Simulation summary

GGA-PBEsol run on bcc Fe in Im-3m finished: c12 = 166.2 GPa, c44 = 125.4 GPa, maximum local spin moment = 2.084 μB, ν_H = 0.296, polycrystalline longitudinal sound velocity = 6.409 km s⁻¹, v_t (polycrystal) = 3.450 km s⁻¹ [experiment: C12 = 146 GPa (α, 298 K), C44 = 121.9 GPa (measured constants extrapolated to 0 K), ordered moment = 2.2 μB (for Fe, neutron scattering), Poisson's ratio = 0.28 (welded), longitudinal speed of sound = 5950 m/s (polycrystal, electrolytic), transverse speed of sound = 3.25 km/s (bcc, 298 K)]
GGA-PBEsol run on orthorhombic ScPb2BiO6 in Amm2 (remark: without LO-TO splitting) finished: maximum zone-center phonon frequency (no LO-TO splitting) = 638 cm⁻¹
PBEsol+D3(BJ) run on 3C-SiC, at a pressure of 6 GPa finished: volume per atom = 9.9 Å^3/atom [experiment: SiC (F-43m) at ambient pressure: volume = 10.35 Å³/atom (diffraction)]
PET-MAD-S 1.6 (machine-learned potential) run on Y2PF3 in Cmmm, at 6 GPa (remark: without LO-TO splitting) finished: maximum zone-center phonon frequency (no LO-TO splitting) = 571 cm⁻¹